Q: What does r2SCAN meta-GGA give for orthorhombic Bi₂O₅Si [Cmc2₁]?
A: The formation energy is -1.99 eV per atom.

Task: estimate the r2SCAN meta-GGA result for the yttrium iron silicide Y₂Fe₃Si₄ [Ibam].
Answer: magnetic moment 0.07 μB per atom

Task: estimate the r2SCAN meta-GGA result for the strontium aluminum oxide Sr₂AlO₃ [Immm].
Answer: calculated band gap 0.00 eV

Task: estimate the rev-vdW-DF2 result for BeBr2 [Pbcm].
Answer: volume 24.7 Å³ per atom
When BeBr2 (Ibam) is measured, the volume is 26.77 Å³/atom (diffraction).

Task: estimate the r²SCAN+U result for the copper iron gallium oxide Cu₃FeGa₄O₉ [P-6m2].
Answer: gain of the lowest order found, collinear or not, over the try's own 24.6 meV per magnetic atom and gain of a non-collinear order over the lowest collinear one 24.6 meV per magnetic atom

Q: What does r2SCAN meta-GGA give for the platinum iridium oxide Pt₂IrO₆ [Pbcn]?
A: The volume is 10.7 Å³ per atom.

Q: What does r2SCAN meta-GGA give for Ge₃N₃Y [P1]?
A: The energy above competing phases is 90 meV/atom.

Q: What does r2SCAN meta-GGA give for Mg₂WFe intermetallic [P4/nmm] (remark: the magnetic order is undecided)?
A: The magnetic moment is 0.68 μB per atom.

Q: What does PBEsol+DMFT at 600 K give for La3PdInS7 [P63] (double counting: following, bands: pbesol, kelvin: 600)?
A: The magnetic ions' share of the states at the poorer edge of that gap is 0.00 %.

Task: estimate the r2SCAN meta-GGA result for the lutetium iridium oxide Lu₂IrO₅ [C2/m].
Answer: formation energy -2.71 eV per atom

Q: What does r²SCAN+U give for the copper tungsten oxide Cu₂WO₅ [C2/m]?
A: The density is 6.03 g/cm³ and the energy above competing phases is 78 meV/atom.

Q: What does r2SCAN meta-GGA give for Ti₄Mn₂InAl intermetallic [P-4m2]?
A: The largest atomic moment is 3.57 μB, the magnetisation is 0.00 T and the size of the spin polarisation at Fermi level is 79 %.

Task: estimate the HSE06 hybrid DFT result for BaF₄HLaMnSiSr [R3m].
Answer: calculated least direct gap 1.19 eV

Task: estimate the r2SCAN meta-GGA result for the sodium calcium antimonide NaCaSb [P4/nmm].
Answer: magnetic moment 0.00 μB per atom

Q: What does spin-polarised G0W0 from HSE06 give for the iron oxide FeO [Immm] (start: HSE06)?
A: The margin from the conduction edge up to the lowest empty d level by G0W0 from HSE06 is 1.10 eV.

Q: What does r²SCAN+rVV10 give for SbTe₄Ti [P2/c]?
A: The formation energy is -0.41 eV per atom.

Q: What does r²SCAN+rVV10 give for GeO₇Ru₂ [P2₁/m]?
A: The volume is 10.3 Å³ per atom.

Q: What does r2SCAN meta-GGA give for Co₆RhPt intermetallic [P4/mmm]?
A: The density is 11.21 g/cm³, the energy above competing phases is 25 meV/atom, the cohesive energy is 4.98 eV/atom and the states at Fermi level is 0.65 per eV per atom.

Task: estimate the r2SCAN meta-GGA result for the copper scandium zirconium sulfide CuScZrS₄ [Imma].
Answer: volume 20.2 Å³ per atom

Task: estimate the r²SCAN+rVV10 result for HfZrSnO5 [P21/c].
Answer: formation energy -3.21 eV per atom

Q: What does r²SCAN+U give for the strontium yttrium manganese oxide Sr₂YMnO₅ [Pmma]?
A: The magnetic moment is 0.00 μB per atom.

Q: What does r²SCAN+rVV10 give for the calcium tin iodide Ca₂SnI₃ [P-3m1]?
A: The density is 4.27 g/cm³, the energy above competing phases is 20 meV/atom and the cohesive energy is 3.55 eV/atom.

Q: What does r²SCAN+rVV10 give for the chromium niobium ruthenium selenide CrNbRuSe₆ [C222₁]?
A: The volume is 21.6 Å³ per atom.

Q: What does r²SCAN+rVV10 give for GeSb₂Se₆ [P1]?
A: The formation energy is -0.20 eV per atom.